Lattice constant a: theory against experiment

### VPt3 (Pm-3m)
| source | value | notes |
|---|---|---|
| DFT-PBEsol | 3.868 Å | calculated |
| DFT-r2SCAN | 3.898 Å | calculated |
| DFT-PBE | 3.917 Å | calculated |
| experiment | 3.879 Å | diffraction |
| experiment | 3.87 Å | diffraction |

### NpFe2 (Fd-3m)
| source | value | notes |
|---|---|---|
| DFT-PBEsol | 6.801 Å | calculated |
| experiment | 7.144 Å | Laves phase, polycrystal |
| experiment | 7.14 Å | C15 Laves (MgCu2 type) |
| experiment | 7.144 Å | diffraction |

### CeSi2 (I41/amd)
| source | value | notes |
|---|---|---|
| DFT-r2SCAN | 4.098 Å | calculated |
| DFT-PBEsol | 4.046 Å | calculated |
| experiment | 4.156 Å | ThSi2 type, X-ray diffraction |
| experiment | 4.175 Å | ThSi2 type, X-ray diffraction |
| experiment | 4.16 Å | ThSi2 type, X-ray diffraction |

### YbCuAs2 (P4/nmm)
| source | value | notes |
|---|---|---|
| DFT-r2SCAN | 3.893 Å | calculated |
| experiment | 3.842 Å | - |
| experiment | 3.841 Å | ZrCuSi2 type, 20 K, neutron powder diffraction |

### LaAl3 (P63/mmc)
| source | value | notes |
|---|---|---|
| DFT-r2SCAN | 5.018 Å | calculated |
| experiment | 6.667 Å | hexagonal, precipitate in Ti alloy |
| experiment | 6.662 Å | hexagonal, Mg3Cd type |

### α-K3NiO2
| source | value | notes |
|---|---|---|
| DFT-HSE06 | 6.045 Å | calculated |
| DFT-r2SCAN | 6.023 Å | calculated |
| experiment | 6.036 Å | X-ray powder diffraction |
| experiment | 6.034 Å | 303 K, powder X-ray diffraction |
| experiment | 6.028 Å | single crystal, 50 K, single-crystal X-ray diffraction |

### alpha-ThSi2-type LaSi2
| source | value | notes |
|---|---|---|
| DFT (LDA) | 4.237 Å | calculated |
| DFT-PBE | 4.337 Å | calculated |
| RPBE | 4.376 Å | calculated |
| experiment | 4.281 Å | α-ThSi2 type |
| experiment | 4.305 Å | - |

### AgBiOS (P4/nmm)
| source | value | notes |
|---|---|---|
| HSE06+D3 | 3.92 Å | calculated |
| experiment | 3.913 Å | tetragonal ZrSiCuAs type, powder XRD |

### Dy3MnAlS7 (P63)
| source | value | notes |
|---|---|---|
| DFT-PBE | 9.5 Å | calculated |
| experiment | 9.61 Å | - |

### tetragonal KN3 (I4/mcm)
| source | value | notes |
|---|---|---|
| PBE0 | 6.156 Å | calculated |
| DFT-PBEsol | 6.064 Å | calculated |
| DFT-r2SCAN | 6.1 Å | calculated |
| experiment | 6.094 Å | KHF2 type, tetragonal, X-ray diffraction |
| experiment | 6.073 Å | tetragonal, single crystal, 298 K, single-crystal X-ray diffraction |
| experiment | 6.09 Å | tetragonal, 298 K |

### LiNbO3-type LiReO3
| source | value | notes |
|---|---|---|
| DFT-r2SCAN | 5.059 Å | calculated |
| experiment | 5.092 Å | LiNbO3 type, neutron powder diffraction |
| experiment | 5.096 Å | LiNbO3 type, X-ray powder diffraction |

### Eu2O2S (P-3m1)
| source | value | notes |
|---|---|---|
| DFT-PBEsol | 3.84 Å | calculated |
| experiment | 3.872 Å | powder XRD |
| experiment | 3.87 Å | hexagonal |
| experiment | 3.869 Å | powder, XRD pattern fitting |